First-principles data

When tetragonal ZrOS (#129) (biaxial ε$_{∥}$ = -3.6%, (110) plane) is calculated with MACE-MPA-0 (machine-learned potential), the average volume per atom is 13.4 Å^3/atom. As measured, unstrained ZrOS (P213) has a volume of 15.40 Å³/atom (diffraction).

We ran DFT-PBEsol on γ-Bi$_{2}$Sn$_{2}$O$_{7}$ and found that its average volume per atom is 13.6 Å^3/atom.

We ran DFT-PBEsol on zircon-type ScPO$_{4}$ (+1.5% strain applied along the [110] axis) and found that its average volume per atom is 10.5 Å^3/atom. In experiments on unstrained ScPO4 (I41/amd), the volume is 10.43 Å³/atom (diffraction).

When monoclinic Ir$_{2}$Pt$_{2}$GeSi$_{3}$ (#6) (+3% strain applied along the [100] axis) is calculated with DFT-r2SCAN, the average volume per atom is 15.2 Å^3/atom.

When GeAsO3 (Fm-3m) is calculated with DFT-PBEsol, the average volume per atom is 11.5 Å^3/atom.

We ran PBE+rVV10L on orthorhombic TiSnS$_{4}$ (#74) (under 4 GPa) and found that its average volume per atom is 20.1 Å^3/atom.

We ran DFT-PBE on tetragonal La$_{2}$ScAlO$_{6}$ (#123) (under 2 GPa) and found that its average volume per atom is 12.1 Å^3/atom.

We ran PET-OMat-S (machine-learned potential) on tetragonal Co4PtRuSi6 (I-42m, tetragonal) and found that its average volume per atom is 13.5 Å^3/atom.

We ran vdW-DF-cx on WC-type HfN and found that its average volume per atom is 11.7 Å^3/atom. In the lab, HfN (Fm-3m) shows a volume of 11.53 Å³/atom (diffraction).

When monoclinic Pd$_{5}$Ge$_{2}$Si$_{3}$ (#12) is calculated with DFT-PBEsol, the average volume per atom is 15.4 Å^3/atom.

We ran PET-OMat-S (machine-learned potential) on tetragonal Sn$_{2}$CGe (#115) (under 4 GPa) and found that its average volume per atom is 21.5 Å^3/atom.

We ran DFT (LDA) on cubic CrFeCoSi (#216) (remark: doubtful) and found that its average volume per atom is 10.5 Å^3/atom.